Computed values

Calculations on the La-Pt-Cu compound LaPt2Cu2 [P4/mmm] with MACE-MPA-0 (machine-learned potential) yield a volume of 19.0 Å³/atom. In the lab, unstrained CdSe (P63mc) shows a volume of 28.05 Å³/atom (diffraction). With Stillinger-Weber (force field), we obtain for zincblende cadmium selenide [F-43m] (+1.2% (110) biaxial strain) a volume of 28.1 Å³/atom. With PBEsol+SOC, we obtain for VMo [Fd-3m] a volume of 14.1 Å³/atom. With PET-OMat-S (machine-learned potential), we obtain for the nickel cobalt silicide NiCo2Si2 [P3m1] a volume of 11.9 Å³/atom. Calculations on B2NP [Pmn2_1] with optPBE-vdW yield a volume of 8.8 Å³/atom. As measured, unstrained In2Te3 (F-43m) has a volume of 35.18 Å³/atom (diffraction). With HSE06+D3(BJ), we obtain for Bi2Te3-type indium(III) telluride (under uniaxial strain of +3% in the [11-20] direction) a volume of 29.2 Å³/atom. Calculations on Cu2HgSiSeS2Te [Cm] (-1% uniaxial strain along [100]) with SevenNet-l3i5 (machine-learned potential) yield a volume of 22.8 Å³/atom. Calculations on ordered Ga0.2In0.8As0.6P0.4 [R3m] (under an applied pressure of 1 GPa) with PBE0 yield a volume of 25.8 Å³/atom. In the lab, Ba2CaWO6 (I4/m) shows a volume of 14.81 Å³/atom (diffraction). Calculations on barium calcium tungstate [I4/m] with PET-OMAD-S (machine-learned potential) yield a volume of 14.6 Å³/atom. With BLYP, we obtain for the lithium calcium arsenide LiCaAs [P4/nmm] a volume of 29.5 Å³/atom. With SevenNet-0 (machine-learned potential), we obtain for ordered In0.5Al0.5P [P-4m2] (under an applied pressure of 2 GPa) a volume of 22.7 Å³/atom. Calculations on the rubidium lithium bismuth chloride RbLi2BiCl6 [R-3] with DFT (r2SCAN) yield a volume of 30.2 Å³/atom. Calculations on the barium yttrium copper germanide BaYCu2Ge2 [P-3m1] with PET-OMat-S (machine-learned potential) yield a volume of 22.5 Å³/atom. Measurements on FeSi2 (P4/mmm) find a volume of 12.88 Å³/atom (diffraction). With DFT (PBEsol), we obtain for iron disilicide [Fm-3m] a volume of 12.8 Å³/atom. With r²SCAN+rVV10, we obtain for Cs2PbClBr5 [I4mm] a volume of 34.9 Å³/atom. With DFT (r2SCAN), we obtain for Hf4AuGeN2 [P-6m2] a volume of 15.5 Å³/atom. Calculations on Hf4ZrCu [P4/mmm] with DFT (PBEsol) yield a volume of 19.9 Å³/atom. Experiment gives unstrained IrO2 (P42/mnm) a volume of 10.68 Å³/atom (diffraction). Calculations on iridium oxide [P4_2/mnm] (under uniaxial strain of -1.5% in the [001] direction) with optB88-vdW yield a volume of 10.9 Å³/atom. With DFT (PBEsol), we obtain for ordered Cs0.75Rb0.25AsH [P1] (under an applied pressure of 3 GPa) a volume of 22.4 Å³/atom. Calculations on ScGa4AlSb6 [P3m1] with DFT (PBEsol) yield a volume of 29.6 Å³/atom. Calculations on KNaCaSn [F-43m] with optB88-vdW yield a volume of 30.3 Å³/atom. Calculations on the La-Ga-Al compound LaGaAl [C2/m] with DFT (r2SCAN) yield a volume of 23.4 Å³/atom. With DFT (PBEsol), we obtain for BaBi2B2O7 [R32] a volume of 14.3 Å³/atom. Calculations on chalcopyrite copper gallium telluride (under uniaxial strain of +3% in the [110] direction) with MACE-MPA-0+D3(BJ) (machine-learned potential) yield a volume of 27.4 Å³/atom.